Simulation summary

formula	space group	case	functional	remark	result	measured
CuW8	I4/mmm, #139	-	MACE-MPA-0 (machine-learned potential)	-	V/N 15.7 Å³/atom	-
Ta7Li6	R-3m, #166	-	N12	-	V/N 15.7 Å³/atom	-
SrRuO3	Imma	+1% biaxial strain in the (010) plane	r²SCAN	-	V/N 12.4 Å³/atom	unstrained SrRuO3 (Pnma): volume 12.08 Å³/atom (diffraction)
CrRu5	P-62m, #189	-	vdW-DF3-opt1	-	near-Fermi-level density of states (DOS, window half-width ≈ 0.2 eV) 0.868 states/eV per atom	-
YNiGe2	Cmcm, #63	-	HSE06	-	near-Fermi-level density of states (DOS, window half-width ≈ 0.2 eV) 0.309 states/eV per atom	-
Ba2PH	P4/nmm	on the lattice of Ba2AsH	r²SCAN	-	theoretical E_g^dir 1.071 eV	-
HfTiTe4	P2/m	-	OFR2	-	near-Fermi-level density of states (DOS, window half-width ≈ 0.4 eV) 0.414 states/eV per atom	-
Sr2NiPdS4	C2/m, #12	-	HSE06	-	theoretical band-gap energy 1.62 eV	-
AgMnZnAsTe4	I-4	-	PBEsol	-	net spin moment 0.62 μ_B/atom	-
C2H4O2	Pna21, #33	-	PBEsol+D3(BJ)	doubtful	harmonic mean of the directional hole effective masses 4.481 mₑ	-
Pt4Cd3Al	I4/mmm, #139	-	TM	-	near-Fermi-level density of states (DOS, window half-width ≈ 0.2 eV) 0.250 states/eV per atom	-
Nb3W6Mo2	C2/m, #12	-	PBEsol	-	near-Fermi-level density of states (DOS, window half-width ≈ 0.4 eV) 0.455 states/eV per atom; G_H 122.1 GPa; polycrystalline Young's modulus (Hill) 319.3 GPa; Poisson's ratio (Voigt–Reuss–Hill average) 0.308; polycrystalline longitudinal sound velocity 5.444 km s⁻¹; v_t (polycrystal) 2.870 km s⁻¹	-
Mo5Ge3	I4/mcm, #140	-	HSE06	-	theoretical band-gap energy 0.00 eV	band gap 0 eV (metallic, no gap)
2H-YCuO2	P63/mmc, #194	-4.5% biaxial strain parallel to (0001), zero out-of-plane strain	mBJ	-	median optical transition energy E_med 7.362 eV	-
CdGeTe2	P4/mmm, #123	-	PBEsol	-	V/N 26.3 Å³/atom	-
Pt3Co4Ni	Pm, #6	-	PBEsol	-	V/N 12.4 Å³/atom	-
HfNb5CrN7	I4mm, #107	-	OFR2	-	near-Fermi-level density of states (DOS, window half-width ≈ 0.4 eV) 0.413 states/eV per atom; electron spin polarization in an energy window around E_F 9.46 %; largest on-site spin moment 2.807 μ_B	-
WPt2Co	Cmcm, #63	-	LDA	-	V/N 13.6 Å³/atom	-
C10H6In2F4N4	C2/m, #12	-	r2SCAN+rVV10	doubtful: it includes the strain energy of another functional's geometry	E_f -0.31 eV atom⁻¹	-
ScBiS3	R3c	+2% biaxial strain in the (0001) plane	r2SCAN+rVV10	-	harmonic mean of the directional hole effective masses 1.021 mₑ	-
cadmium pyrosulfate (CdS2O7)	P-1, #2	-	r²SCAN	-	theoretical E_g^dir 5.096 eV	-
Sn2VMo2Te10	P-3m1, #164	-	r2SCAN+SOC	-	near-Fermi-level density of states (DOS, window half-width ≈ 0.4 eV) 0.672 states/eV per atom; largest on-site spin moment 2.134 μ_B; magnitude of the largest atomic orbital magnetic moment 0.067 μ_B	-
CuNi5Al2	I4/mmm, #139	-	HSE06	-	V/N 11.1 Å³/atom	-
Ti2CoZn	P4/mmm	-	vdW-DF	doubtful: it includes the strain energy of another functional's geometry	E_f -0.26 eV atom⁻¹	-